We ran DFT (PBEsol) on Ge<sub>3</sub>Nb<sub>4</sub>Si<sub>5</sub>Ti<sub>4</sub> (Pm, no. 6) (under uniaxial strain of +1.5% in the [100] direction) and found that its D(E) averaged from about 0.4 eV below to about 0.4 eV above E<sub>F</sub> is 0.553 states/eV per atom, its elastic strain energy is 0.715 meV/atom and its uniaxial stress (+ tensile, − compressive) is 1.169 GPa.
We ran PBE0@PBE on Al<sub>2</sub>LuO<sub>6</sub>Y (I-42m, no. 121) (at 20 GPa) and found that its computed band gap is 6.36 eV.
When ordered PtSi<sub>0.5</sub>Ge<sub>1.5</sub> (Cm, no. 8) is calculated with DFT (PBEsol), the formation energy is -0.09 eV/atom.
When BaTiO3 (Amm2) (-4.5% biaxial strain in the (010) plane) is calculated with GW (G0W0@PBE), the computed minimum direct band gap is 4.177 eV. In the lab, unstrained BaTiO3 (P4mm) shows a smallest direct gap of 3.05 eV (298 K, optical absorption).
When C<sub>2</sub>PtRb<sub>2</sub> (P-3m1, no. 164) is calculated with DFT (PBE) (remark: without LO-TO splitting), the maximum zone-center phonon frequency (no LO-TO splitting) is 1777 cm⁻¹. As measured, it has a highest zone-centre phonon of 1833 cm⁻¹ (powder, Raman).
We ran DFT (PBEsol) on Tl2MgZnH6 (Fm-3m) (+1.6% biaxial strain in the (110) plane) and found that its calculated density is 6.865 g/cc, its nearest-neighbor distance averaged over all atoms is 2.058 Å, its min. Tl–1NN distance is 2.741 Å, its maximum distance from Tl to its first-shell neighbors is 2.809 Å and its relative change in the (110) interplanar spacing is -0.852 %.
When O<sub>2</sub>Si (Cc, no. 9) (under uniaxial strain of -1.5% in the [100] direction) is calculated with DFT (r2SCAN), the CBM effective mass is 0.56 m0. In the lab, O2Si (amorphous) shows an electron mass of 0.5 m_e (film, tunnelling effective mass, thermally grown thin oxide, Fowler-Nordheim tunnelling).
We ran DFT (PBEsol) on cubic perovskite CaMnO<sub>3</sub> (at 2.5 GPa) and found that its mean atomic volume is 10.1 Å3/atom.
We ran PBE+D3(BJ) on MoSSe<sub>3</sub>Ta (P3m1, no. 156) (-1% equibiaxial strain in (0001)) and found that its unit-cell edge length a is 3.288 Å, its lattice parameter c is 12.51 Å, its calculated density is 7.738 g/cc, its nearest-neighbor distance averaged over all atoms is 2.511 Å, its min. Ta–1NN distance is 2.451 Å and its maximum distance from Ta to its first-shell neighbors is 2.581 Å.
We ran PBE+D4 on BInNSb (R3m, no. 160) (under uniaxial strain of +1.5% in the [11-20] direction) and found that its D(E) averaged from about 0.2 eV below to about 0.2 eV above E<sub>F</sub> is 0.123 states/eV per atom.
We ran DFT (PBEsol) on ordered Ge<sub>2.5</sub>Si<sub>0.5</sub>N<sub>4</sub> (I-4, no. 82) and found that its mean atomic volume is 11.0 Å3/atom.
When AlBa<sub>2</sub>O<sub>6</sub>V (Pmm2, no. 25) is calculated with DFT (PBEsol) (remark: doubtful), the CBM effective mass is 0.98 m0.
We ran DFT (PBEsol) on Al<sub>2</sub>GaInN<sub>4</sub> (Pm, no. 6) and found that its CBM effective mass is 0.20 m0.
When BaO<sub>6</sub>SrZr<sub>2</sub> (P4/mmm, no. 123) (+1% equibiaxial strain in (001)) is calculated with DFT (r2SCAN) (remark: doubtful), the harmonic mean of the directional hole effective masses is 1.291 m0.
When ordered GaSe<sub>0.5</sub>S<sub>0.5</sub> (P-6m2, no. 187) is calculated with PBE+D4, the mean atomic volume is 22.5 Å3/atom.
When MnNiO<sub>7</sub>V<sub>2</sub> (C2, no. 5) is calculated with DFT (PBEsol), the formation energy is -1.92 eV/atom.
We ran DFT (PBE) on Ag<sub>7</sub>InO<sub>4</sub> (C2/m, no. 12) (+0.75% equibiaxial strain in (001)) (remark: doubtful: the average over energy may be far from the value at the Fermi level itself, and can even change the other way) and found that its D(E) averaged from about 0.4 eV below to about 0.4 eV above E<sub>F</sub> is 0.088 states/eV per atom.
We ran DFT (PBEsol) on ordered Zr<sub>0.5</sub>Ti<sub>0.5</sub>O<sub>2</sub> (Pmma, no. 51) (-4.5% (001) biaxial strain, out-of-plane dimension fixed) (remark: without LO-TO splitting) and found that its maximum zone-center phonon frequency (no LO-TO splitting) is 818 cm⁻¹. As measured, unstrained Zr0.5Ti0.5O2 (alloy, Pbcn) has a highest zone-centre phonon of 799 cm⁻¹ (Raman spectroscopy).
We ran MACE-MPA-0 (machine-learned potential) on rock-salt CsH (Fm-3m) and found that its mean atomic volume is 32.0 Å3/atom. When it is measured, the volume is 32.40 Å³/atom (diffraction).
When ordered Mg<sub>0.5</sub>Cd<sub>0.5</sub>Te (R3m, no. 160) (+1.5% (0001) biaxial strain, out-of-plane dimension fixed) is calculated with DFT (PBE), the computed band gap is 1.26 eV.
We ran DFT (PBEsol) on As<sub>2</sub>Mn<sub>3</sub>P<sub>2</sub>W (Pm, no. 6) (+3.6% equibiaxial strain in (001)) and found that its D(E) averaged from about 0.2 eV below to about 0.2 eV above E<sub>F</sub> is 0.508 states/eV per atom, its spin polarisation in the vicinity of the Fermi level is -26.37 %, its highest spin magnetic moment among all atomic sites is 2.112 μ_B, its elastic strain energy is 27.24 meV/atom and its mean in-plane stress σ<sub>∥</sub> (positive = tensile) is 8.381 GPa.
We ran MACE-MPA-0 (machine-learned potential) on SnCSi2O8 (Cmmm) and found that its frequency of the lowest Γ-point optical mode (negative values denote imaginary frequencies) is -585.1 cm⁻¹.
When BiPd<sub>5</sub>Sn (R3m, no. 160) is calculated with DFT (PBE), the formation energy is -0.27 eV/atom.
When AsGa<sub>3</sub>P<sub>2</sub> (P3m1, no. 156) is calculated with GW (G0W0@PBEsol), the computed band gap is 1.76 eV.